Computed values

When Mo$_2$Ni intermetallic in I4/mcm, #140 is calculated with MACE-MPA-0 (machine-learned potential), the mean atomic volume is 13.9 Å3/atom.

We ran r2SCAN on In$_4$GeSb$_2$S in Fmm2, #42 and found that its mean atomic volume is 31.5 Å3/atom.

When Sr$_4$Li$_4$CuAg$_3$O$_8$ in Pm, #6 is calculated with PBEsol, the mean atomic volume is 14.6 Å3/atom.

We ran PET-OMAD-S+D3(BJ) (machine-learned potential) on BaAl2S2Se2 in Cccm and found that its mean atomic volume is 25.4 Å3/atom.

We ran r2SCAN on BaYBi intermetallic in I4/mmm, #139 and found that its mean atomic volume is 37.9 Å3/atom.

We ran r2SCAN on the palladium nickel silicide PdNi$_2$Si$_4$ in R-3m, #166 and found that its mean atomic volume is 13.6 Å3/atom.

When BaPtPdAl$_2$ intermetallic in Cmme, #67 is calculated with r2SCAN, the mean atomic volume is 21.1 Å3/atom.

When WRuNi2 in I-4m2 is calculated with PET-OMat-S (machine-learned potential), the mean atomic volume is 12.9 Å3/atom.

When the thallium iron bromide TlFeBr$_3$ in Pnma, #62 is calculated with r2SCAN, the mean atomic volume is 28.3 Å3/atom.

We ran rVV10 on CaGe$_2$As$_2$ in R-3m, #166 and found that its mean atomic volume is 23.9 Å3/atom.

We ran BEEF-vdW on Sc3AsSe2 in C2/m and found that its mean atomic volume is 20.9 Å3/atom.

When K$_2$AuIBr$_4$ in C2/m, #12 is calculated with r2SCAN, the mean atomic volume is 35.4 Å3/atom.

We ran SevenNet-0 (machine-learned potential) on Ba2Bi2O2Te3 in C2/m and found that its mean atomic volume is 31.4 Å3/atom.

When PdPtCu5 in Cm is calculated with PBEsol, the mean atomic volume is 12.5 Å3/atom.

When zinc-blende cadmium selenide is calculated with Stillinger-Weber (force field), the mean atomic volume is 27.7 Å3/atom. In experiments on CdSe (P63mc), the volume is 28.05 Å³/atom (diffraction).

When Hg2STe in I-42d is calculated with PBEsol, the mean atomic volume is 29.6 Å3/atom.

We ran r2SCAN on BiGaTeO6 in P312 and found that its mean atomic volume is 12.8 Å3/atom.

We ran r2SCAN on the lead bismuth iodide Pb$_2$BiI in R-3m, #166 and found that its mean atomic volume is 37.7 Å3/atom.

We ran vdW-DF on zinc gallium selenide in Fd-3m, #227 and found that its mean atomic volume is 24.9 Å3/atom.

When Ag$_5$AuCu$_{10}$ intermetallic in Immm, #71 is calculated with r2SCAN, the mean atomic volume is 13.7 Å3/atom.

When Rb2NaMnF6 in I4/mmm is calculated with HSE06, the mean atomic volume is 15.5 Å3/atom. In the lab, it shows a volume of 15.15 Å³/atom (diffraction).

When Au$_6$Ag$_5$Sn intermetallic in C2/m, #12 is calculated with SevenNet-l3i5 (machine-learned potential), the mean atomic volume is 18.5 Å3/atom.

When Ag$_5$Cu$_4$ intermetallic in P31m, #157 is calculated with r2SCAN, the mean atomic volume is 14.9 Å3/atom.

We ran PET-OMat-S (machine-learned potential) on Ba$_3$NiRu$_2$Ir$_3$Sb$_6$ in F222, #22 and found that its mean atomic volume is 25.2 Å3/atom.